Simulation summary

Sr4MgSe5 (space group R-3m) by hybrid DFT (HSE06) → calculated bandgap energy 3.02 eV
BeAg₂HfTe₃Se (space group P1) by hybrid DFT (HSE06) → calculated bandgap energy 1.90 eV
YNiB₂ (space group Amm2), at a pressure of 2 GPa by HISS → calculated bandgap energy 0.00 eV
Ba₂LaZrO₆ (space group C2/m), uniaxially strained by -2.4% along [010] by TPSS → calculated bandgap energy 0.00 eV
La₃BiS₃ (space group C2/m) by hybrid DFT (HSE06) → calculated bandgap energy 1.33 eV
BaSrIn₄O₈ (space group P3̄1m) by hybrid DFT (HSE06) → calculated bandgap energy 2.72 eV
Zr₃HfCN₃ (space group P4mm) by HISS → calculated bandgap energy 0.00 eV
MgZnO2 (space group P4/mmm), at 5 GPa by hybrid DFT (HSE06) → calculated bandgap energy 3.50 eV [experiment: Mg0.5Zn0.5O (alloy): band gap 4.5 eV (film)]
D019 MoIr₃, under biaxial strain of +1.5% in the (0001) plane by hybrid DFT (HSE06) → calculated bandgap energy 0.00 eV
ordered Pd₂Si₀.₇₅Ge₀.₂₅ (space group I4mm) by HISS → calculated bandgap energy 0.00 eV
TiAgCu₄ (space group F4̄3m) by WC → calculated bandgap energy 0.00 eV
ZrRuFeSn (space group F4̄3m), uniaxially strained by +0.8% along [110] by DFT (r2SCAN) → calculated bandgap energy 0.21 eV
Cu₂AgB (space group R3m) by DFT (PBEsol) → calculated bandgap energy 0.00 eV
CTe₂ (space group Pa3̄), at a pressure of 1.5 GPa by HSE06+D3(BJ) → calculated bandgap energy 1.13 eV
InNbO₄ (space group C2/m) by hybrid DFT (HSE06) → calculated bandgap energy 5.38 eV
Cu₂ZnSnS₄ (space group P4̄2m) by HSEsol → calculated bandgap energy 1.15 eV
Sc₂InN₃ (space group Cmcm) by DFT-LDA → calculated bandgap energy 0.65 eV
Ni2PdSn (space group Cmcm) by HISS → calculated bandgap energy 0.00 eV
In₂Ga₃As₄Sb (space group R3m), under biaxial strain of +2% in the (0001) plane by hybrid DFT (HSE06) → calculated bandgap energy 0.00 eV
ordered Mg₀.₇₅Zn₀.₂₅O (space group C2/m), under biaxial strain of +0.75% in the (100) plane by hybrid DFT (HSE06) → calculated bandgap energy 5.04 eV
ordered AgCl₀.₇₅Br₀.₂₅ (space group I4̄2m) by HISS → calculated bandgap energy 3.23 eV
Hf₃TaC₄ (space group Cmmm) by r2SCAN+rVV10 → calculated bandgap energy 0.00 eV
ZnSnF₆ (space group R3̄) by hybrid DFT (HSE06) → calculated bandgap energy 6.36 eV
wolframite-type ScNbO4 (space group P2/c), +1% biaxial strain in the (001) plane by hybrid DFT (HSE06) → calculated bandgap energy 5.12 eV [experiment: unstrained ScNbO4 (monoclinic wolframite-type, P2/c): band gap 4.8 eV (powder, UV-vis diffuse reflectance)]